Computed values

## Sn9Si7 [P3m1], at 6 GPa
HSEsol results
computed band gap: 0.00 eV

## CaYB2S6 [R-3], at 1 GPa
r2SCAN results
volume change: -1.996 %

## Ge2C3 [C2/m], on the lattice of Si2C3
PBEsol results
median energy of optical transitions: 5.665 eV

## Li2InNiF8 [Cmmm], at 9 GPa
r2SCAN results
average volume per atom: 10.0 A^3/atom

## SrHgGeSe4 [Ama2], at 2 GPa
PBEsol results
average volume per atom: 25.9 A^3/atom
experiment: SrHgGeSe4 (Ama2) at ambient pressure: volume = 27.61 Å³/atom (293 K, diffraction)

## calcium cyanamide (CaCN2) [P63/mmc]
DD-PBE0 results
computed direct band gap: 5.872 eV

## Co2AuSn [P4/mmm], +2% biaxial strain in the (100) plane
PBEsol results
electronic density of states near the Fermi level (within about 0.2 eV): 0.855 states/eV per atom
mean Fermi speed: 1.896 10⁵ m/s
spin polarization near the Fermi level: -65.40 %
largest atomic spin magnetic moment: 0.691 μ_B
strain energy E_s: 9.757 meV per atom
half-trace of the in-plane stress tensor (compression negative): 5.254 GPa

## SnSe2 [C2/c]
HSE06 results
computed band gap: 0.90 eV
experiment: SnSe2 (P-3m1): optical gap = 1.21 eV (300 K, piezoreflectance)

## PtSeO4 [Cmcm], at 7.5 GPa
PET-OMat-S (machine-learned potential) results
average volume per atom: 11.5 A^3/atom

## LuWN3 [R3c]
PBEsol results
polycrystalline shear modulus in the Voigt-Reuss-Hill approximation: 48.68 GPa
VRH Young's modulus: 134.8 GPa
elastic stiffness constant C11: 391.1 GPa
elastic stiffness constant C12: 199.2 GPa
elastic stiffness constant C13: 121.5 GPa

## Nb5B6 [Cmmm], -2.4% biaxial strain in the (100) plane
mBEEF results
electronic density of states near the Fermi level (within about 0.4 eV): 0.252 states/eV per atom

## AgLi2LaBi2 [P-3m1]
PBEsol results
average volume per atom: 23.2 A^3/atom

## Nd2CoO4 [I4/mmm]
HSE06 results
remark: doubtful: the run may have ended in a false, metastable or unconverged electronic or spin state
electronic density of states near the Fermi level (within about 0.2 eV): 0.579 states/eV per atom
spin polarization near the Fermi level: 99.98 %

## cadmium telluride (CdTe)
Stillinger-Weber (force field) results
average volume per atom: 34.0 A^3/atom
experiment: volume = 34.01 Å³/atom (diffraction)

## NaNdO2 [R-3m], at 9 GPa
PBEsol results
net spin moment: 0.75 μ_B/atom

## ordered Si2.5Ge0.5N4 [Cc]
HSE06@PBE results
computed band gap: 5.75 eV

## YAG (YAG)
r2SCAN results
lowest q = 0 optical phonon frequency ν_opt (minus sign if imaginary): 120.1 cm^-1

## Hg4Cd3Se2Te5 [R3m]
SOGGA results
enthalpy of formation: -0.23 eV/atom

## Cs4IrS4 [C2/m], +3% uniaxial strain along [100]
optB88-vdW results
remark: not the ground state; doubtful: the gap is so narrow that the bands may be crossed or inverted
computed band gap: 0.03 eV

## americium oxybromide (AmOBr), ultrathin sheet, +0.75% biaxial strain in its plane
PBEsol results
remark: doubtful
electronic density of states near the Fermi level (within about 0.2 eV): 1.670 states/eV per atom
spin polarization near the Fermi level: 100 %

## CaYSe2 [P4/mmm]
RPA@r2SCAN results
remark: doubtful: it includes the strain energy of another functional's geometry
ΔE (vs. R-3m phase): -5.35 meV per atom

## BaIn2 [Imma]
HSE06 results
enthalpy of formation: -0.59 eV/atom

## Zr4NiIn [P4/mcc], at 6 GPa
LAK results
electronic density of states near the Fermi level (within about 0.4 eV): 1.227 states/eV per atom

## CdO [Fm-3m], on the lattice of CaO
rev-vdW-DF2 results
electronic density of states near the Fermi level (within about 0.2 eV): 0.293 states/eV per atom
mean Fermi speed: 2.181 10⁵ m/s
polycrystalline shear modulus in the Voigt-Reuss-Hill approximation: 41.94 GPa
VRH Young's modulus: 111.6 GPa
elastic stiffness constant C11: 159.3 GPa
elastic stiffness constant C12: 85.49 GPa